Simulation summary

[PBEsol] ClLi4P [R-3m], ε_biax = -1.5% in the (0001) plane (remark: doubtful): orientationally averaged electronic relative permittivity εr,∞ = 4.867, long-wavelength index of refraction (isotropic average) = 2.206
[LDA] RbBr [Pm-3m]: orientationally averaged electronic relative permittivity εr,∞ = 3.172, long-wavelength index of refraction (isotropic average) = 1.781, refractive index difference ne − no = 0.000; vs measured: RbBr (Fm-3m): electronic permittivity 2.33, refractive index 1.553 (single crystal, at 589 nm, 298 K)
[PBEsol] Al4As2PSb [I-4], ε_biax = +1.6% in the (001) plane (remark: doubtful): orientationally averaged electronic relative permittivity εr,∞ = 10.18, long-wavelength index of refraction (isotropic average) = 3.191
[PBEsol] LiBaP [P-62m], +2.4% biaxial strain in the (0001) plane (remark: doubtful): orientationally averaged electronic relative permittivity εr,∞ = 9.130
[PBEsol] Al2InN6Sc3 [C2/m], with the lattice vectors of Sc3Al2GaN6 (remark: doubtful): orientationally averaged electronic relative permittivity εr,∞ = 9.331
[PBE] γ-CuI [F-43m], under 8 GPa: orientationally averaged electronic relative permittivity εr,∞ = 6.626; vs measured: CuI (F-43m) at ambient pressure: electronic permittivity 4.84
[PBE] AlGaN3Sc [Imm2]: orientationally averaged electronic relative permittivity εr,∞ = 8.027, long-wavelength index of refraction (isotropic average) = 2.833
[PBEsol] HfNiSi [F-43m], ε_biax = +3% in the (001) plane (remark: doubtful): orientationally averaged electronic relative permittivity εr,∞ = 20.20, long-wavelength index of refraction (isotropic average) = 4.495